La2ScLuO6 (space group Pm) / r2SCAN (remark: doubtful) / directional harmonic mean hole mass ⟨1/mh*⟩⁻¹: 2.463 m₀
ordered Zr0.5Ti0.5N (space group R-3m) / r2SCAN / E_form: -1.93 eV/atom
ordered Sc0.5In0.5N (space group P3m1) / PBE / lowest zone-centre optic mode frequency (negative when imaginary): 120.5 1/cm / direction-averaged optical dielectric constant: 6.951 / orientationally averaged refractive index in the long-wavelength limit: 2.636
MgCdZnTe3 (space group P3m1) / PBE (remark: without LO-TO splitting) / ω_max(Γ): 257 1/cm
InAl2P3 (space group P3m1), under uniaxial strain of -1% in the [1-100] direction / PBE / theoretical smallest direct gap: 1.706 eV
WZ indium phosphide / GFN1-xTB (tight binding) / atomic volume: 26.7 A^3/atom [observed: InP (F-43m): volume 25.03 Å³/atom (diffraction)]
InAl5N6 (space group Cm) / r2SCAN / avg. NN distance at the Al site (4 neighbors): 1.907 Å
Hf2TiSiO8 (space group I-4m2), +2.4% uniaxial strain along [110] / AM05 / atomic volume: 11.4 A^3/atom
Sn4PbGe3 (space group Pm) / MACE-MPA-0 (machine-learned potential) / E_form: 0.10 eV/atom
tantalum disilicide (space group I4/mmm) / PBEsol / bulk modulus: 192 GPa [observed: TaSi2 (P6422): bulk modulus 192.5 GPa (295 K, resonant ultrasound spectroscopy)]
CaVCrO4 (space group Imma) / PBEsol / magnetization M: 0.14 μB/atom
TaSbSe5 (space group I4mm) / MACE-MPA-0 (machine-learned potential) / atomic volume: 47.4 A^3/atom
Ru3Ni2 (space group P4/mmm) / PBE (remark: doubtful) / E_form: 0.16 eV/atom
Cu2Te (space group Fm-3m), at 6 GPa / PBE / atomic volume: 18.3 A^3/atom
La2LuAlO6 (space group R-3), -2.25% biaxial strain in the (0001) plane, other dimensions held / PET-OMat-S (machine-learned potential) / total energy per atom referenced to zero strain: 16.72 meV atom⁻¹ / average of the two in-plane principal stresses (tension taken as positive): -9.733 GPa
ZrTi6PtSi8 (space group Pm), under uniaxial strain of +2.25% in the [001] direction / LDA / DOS near EF (about ±0.4 eV): 0.536 states/eV per atom